[rev-vdW-DF2] VZr2SSe5 [No. 8]: mass per unit volume = 5.340 g cm⁻³, average nearest-neighbour interatomic distance = 2.561 Å, cell length a = 13.66 Å, unit-cell parameter b = 3.621 Å, c-axis lattice parameter = 8.658 Å, conventional unit-cell parameter β = 106.5 degrees
[r2SCAN] Ti2Nb2Si3 [R-3m]: mass per unit volume = 5.099 g cm⁻³, average nearest-neighbour interatomic distance = 2.551 Å, cell length a = 4.015 Å, c-axis lattice parameter = 25.60 Å, ⟨d⟩ from the Si site to its 6 NNs = 2.579 Å
[r2SCAN] Hf3Mn3Ru4Ir2 [P4/mmm]: mass per unit volume = 13.37 g cm⁻³, average nearest-neighbour interatomic distance = 2.708 Å, cell length a = 4.379 Å, c-axis lattice parameter = 9.644 Å, ⟨d⟩ from the Mn site to its 8 NNs = 2.716 Å
[r2SCAN] intermetallic Nb3WFe2 [No. 123], spins alternating (100) planes: mass per unit volume = 10.32 g cm⁻³, average nearest-neighbour interatomic distance = 2.704 Å
[r2SCAN] intermetallic Ti4MnMoNi2 [No. 123]: mass per unit volume = 6.878 g cm⁻³, average nearest-neighbour interatomic distance = 2.616 Å, cell length a = 4.324 Å, c-axis lattice parameter = 5.937 Å, ⟨d⟩ from the Mn site to its 8 NNs = 2.610 Å
[r2SCAN] intermetallic CaMg5InGa [No. 15] (remark: doubtful: the k-mesh, or the interpolation on it, may be too coarse): mass per unit volume = 3.043 g cm⁻³, average nearest-neighbour interatomic distance = 2.919 Å, cell length a = 9.652 Å, unit-cell parameter b = 11.30 Å, c-axis lattice parameter = 7.518 Å, conventional unit-cell parameter β = 112.9 degrees
[r2SCAN] Cd4MnS4Se [I-4], spins alternating (110) planes: mass per unit volume = 4.667 g cm⁻³, average nearest-neighbour interatomic distance = 2.496 Å
[PBEsol] CsKNaAs (cesium potassium sodium arsenide) [No. 164]: mass per unit volume = 3.161 g cm⁻³, average nearest-neighbour interatomic distance = 3.329 Å, cell length a = 5.344 Å, c-axis lattice parameter = 11.47 Å, ⟨d⟩ from the As site to its 3 NNs = 3.087 Å
[rev-vdW-DF2] VZrPtSe6 (vanadium zirconium platinum selenide) [No. 156]: mass per unit volume = 6.763 g cm⁻³, average nearest-neighbour interatomic distance = 2.581 Å, cell length a = 3.673 Å, c-axis lattice parameter = 17.05 Å, ⟨d⟩ from the Zr site to its 6 NNs = 2.681 Å
[r2SCAN+D3(BJ)] HfSHCl [No. 160]: mass per unit volume = 6.169 g cm⁻³, average nearest-neighbour interatomic distance = 2.287 Å, cell length a = 3.462 Å, ⟨d⟩ from the Hf site to its 3 NNs = 2.003 Å
[r2SCAN] intermetallic NbNi2CoAl2 [No. 51]: mass per unit volume = 7.204 g cm⁻³, average nearest-neighbour interatomic distance = 2.449 Å, cell length a = 4.150 Å, unit-cell parameter b = 2.780 Å, c-axis lattice parameter = 12.91 Å, ⟨d⟩ from the Ni site to its 14 NNs = 2.744 Å
[r2SCAN+D3(BJ)] InAsS [No. 12]: mass per unit volume = 4.650 g cm⁻³, average nearest-neighbour interatomic distance = 2.522 Å, cell length a = 11.97 Å, unit-cell parameter b = 3.753 Å, c-axis lattice parameter = 7.657 Å, conventional unit-cell parameter β = 112.9 degrees
[HSE06+D3] CBr4 [No. 36]: mass per unit volume = 3.177 g cm⁻³, average nearest-neighbour interatomic distance = 1.929 Å, cell length a = 10.51 Å, unit-cell parameter b = 10.44 Å, c-axis lattice parameter = 6.318 Å, mean radius of the first coordination shell around the bromine site = 1.930 Å [expt.: CBr4 (C2/c): density 3.42 g/cm³]
[r2SCAN] Ti4AlC2S [No. 187]: mass per unit volume = 4.310 g cm⁻³, average nearest-neighbour interatomic distance = 2.270 Å, cell length a = 3.132 Å, c-axis lattice parameter = 12.45 Å, ⟨d⟩ from the S site to its 6 NNs = 2.488 Å
[rev-vdW-DF2] Mn2GeCl6 [No. 162]: mass per unit volume = 3.116 g cm⁻³, average nearest-neighbour interatomic distance = 2.551 Å, cell length a = 6.483 Å, c-axis lattice parameter = 5.785 Å, ⟨d⟩ from the Cl site to its 3 NNs = 2.581 Å
[PBEsol] intermetallic Cr2Pt3 [No. 139]: mass per unit volume = 16.96 g cm⁻³, average nearest-neighbour interatomic distance = 2.590 Å, cell length a = 2.664 Å, c-axis lattice parameter = 19.01 Å, ⟨d⟩ from the Pt site to its 12 NNs = 2.699 Å
[r2SCAN] intermetallic Hg5Al2 [No. 15]: mass per unit volume = 10.80 g cm⁻³, average nearest-neighbour interatomic distance = 2.726 Å, cell length a = 17.27 Å, unit-cell parameter b = 6.242 Å, c-axis lattice parameter = 6.211 Å, conventional unit-cell parameter β = 103.8 degrees
[r2SCAN] Hf2Cu2SnSiAs2 [No. 115]: mass per unit volume = 9.549 g cm⁻³, average nearest-neighbour interatomic distance = 2.622 Å, cell length a = 3.751 Å, c-axis lattice parameter = 9.648 Å, ⟨d⟩ from the Sn site to its 8 NNs = 2.788 Å
[r2SCAN] intermetallic Pt3Cu3Ga2 [No. 47]: mass per unit volume = 13.97 g cm⁻³, average nearest-neighbour interatomic distance = 2.628 Å, cell length a = 3.879 Å, unit-cell parameter b = 3.915 Å, c-axis lattice parameter = 7.163 Å, ⟨d⟩ from the Pt site to its 12 NNs = 2.686 Å
[r2SCAN] SrCd2F6 (strontium cadmium fluoride) [No. 12]: mass per unit volume = 4.555 g cm⁻³, average nearest-neighbour interatomic distance = 2.226 Å, cell length a = 11.52 Å, unit-cell parameter b = 4.186 Å, c-axis lattice parameter = 7.591 Å, conventional unit-cell parameter β = 121.9 degrees
[r2SCAN] LaGe2BiO6 [No. 166]: mass per unit volume = 5.273 g cm⁻³, average nearest-neighbour interatomic distance = 2.009 Å, cell length a = 6.373 Å, c-axis lattice parameter = 15.82 Å, ⟨d⟩ from the Ge site to its 3 NNs = 1.936 Å
[PBEsol] intermetallic Zr2FeCo [No. 123]: mass per unit volume = 8.010 g cm⁻³, average nearest-neighbour interatomic distance = 2.713 Å, cell length a = 3.142 Å, c-axis lattice parameter = 6.244 Å, ⟨d⟩ from the Zr site to its 8 NNs = 2.715 Å
[r2SCAN+rVV10] IrI3 (iridium iodide) [No. 12]: mass per unit volume = 7.259 g cm⁻³, average nearest-neighbour interatomic distance = 2.670 Å, cell length a = 6.824 Å, unit-cell parameter b = 11.82 Å, c-axis lattice parameter = 6.834 Å, conventional unit-cell parameter β = 108.0 degrees [expt.: density 7.4 g/cm³ (monoclinic), a = 6.802, b = 11.791 Å (single crystal, 298 K, single-crystal X-ray diffraction, on the paper's own axes)]
[r2SCAN] BaY2S2 (barium yttrium sulfide) [No. 139]: mass per unit volume = 4.308 g cm⁻³, average nearest-neighbour interatomic distance = 2.965 Å, cell length a = 5.067 Å, c-axis lattice parameter = 11.39 Å, ⟨d⟩ from the S site to its 4 NNs = 2.753 Å
[r2SCAN] Mn5PtCo6 [Cmmm]: mass per unit volume = 9.327 g cm⁻³, average nearest-neighbour interatomic distance = 2.497 Å, cell length a = 4.106 Å, unit-cell parameter b = 12.32 Å, c-axis lattice parameter = 5.796 Å, ⟨d⟩ from the Pt site to its 8 NNs = 2.515 Å
[PBEsol] Pd12In2AlGa [I4/mmm]: mass per unit volume = 11.11 g cm⁻³, average nearest-neighbour interatomic distance = 2.721 Å, cell length a = 5.555 Å, c-axis lattice parameter = 15.54 Å, ⟨d⟩ from the Pd site to its 12 NNs = 2.768 Å
[r2SCAN] intermetallic Rh8Al5Ga3 [No. 1], P1 order with 50% unlike pairs: mass per unit volume = 8.761 g cm⁻³, average nearest-neighbour interatomic distance = 2.509 Å, cell length a = 6.787 Å, unit-cell parameter b = 6.787 Å, c-axis lattice parameter = 6.789 Å
[r2SCAN+D3(BJ)] GaAlSb2 (gallium aluminum antimonide) [No. 186]: mass per unit volume = 5.114 g cm⁻³, average nearest-neighbour interatomic distance = 2.646 Å, cell length a = 4.257 Å, c-axis lattice parameter = 14.08 Å, mean radius of the first coordination shell around the antimony site = 2.652 Å
[r2SCAN] intermetallic Ni2Cu4SnBi7 [No. 6]: mass per unit volume = 10.38 g cm⁻³, average nearest-neighbour interatomic distance = 2.677 Å, cell length a = 7.668 Å, unit-cell parameter b = 4.400 Å, c-axis lattice parameter = 9.604 Å, conventional unit-cell parameter β = 105.3 degrees
[PBEsol] intermetallic TaMnCu6 [No. 123]: mass per unit volume = 10.17 g cm⁻³, average nearest-neighbour interatomic distance = 2.507 Å, cell length a = 6.137 Å, c-axis lattice parameter = 2.675 Å, ⟨d⟩ from the Cu site to its 12 NNs = 2.642 Å
[r2SCAN] intermetallic Y2Pt4MgGa [No. 164]: mass per unit volume = 11.50 g cm⁻³, average nearest-neighbour interatomic distance = 2.723 Å, cell length a = 4.390 Å, c-axis lattice parameter = 9.104 Å, ⟨d⟩ from the Mg site to its 6 NNs = 2.666 Å
[r2SCAN] In3TiSn2N2 (indium titanium tin nitride) [No. 156]: mass per unit volume = 6.942 g cm⁻³, average nearest-neighbour interatomic distance = 2.577 Å, cell length a = 3.320 Å, c-axis lattice parameter = 16.49 Å, ⟨d⟩ from the In site to its 3 NNs = 2.676 Å